ordered BaZr0.5Ti0.5O3 in Fm-3m, No. 225 was studied in PBEsol, where its calculated lowest direct bandgap equals 2.365 eV.

ZnPSeS2 in C2/m, No. 12 was studied in LMBJ, where its calculated lowest direct bandgap equals 3.084 eV.

Within r2SCAN, Cd8Se3Te5 in P3m1 is found to have a calculated lowest direct bandgap of 0.719 eV.

Within DD-r2SCANH, LuAP in Imma, No. 74 is found to have a calculated lowest direct bandgap of 7.508 eV.

Pb3MgS3Se in R3m, No. 160 was studied in r2SCAN+rVV10+SOC (remark: doubtful: the gap is so narrow that the bands may be crossed or inverted), where its calculated lowest direct bandgap equals 0.457 eV.

When Cs2PtCl6 (Fm-3m) at ambient pressure is measured, the optical gap is 2.16 eV (powder). vacancy-ordered double perovskite cesium hexachloroplatinate in Fm-3m, No. 225 (P = 2 GPa) was studied in HSE06@PBE, where its calculated lowest direct bandgap equals 3.141 eV.

Within B3PW91, As2SnSe5 in P1, No. 1 is found to have a calculated lowest direct bandgap of 2.235 eV.

Within rVV10, selenium disulfide in C2, No. 5 (uniaxial strain ∥ [010]: +0.5%) is found to have a calculated lowest direct bandgap of 1.835 eV.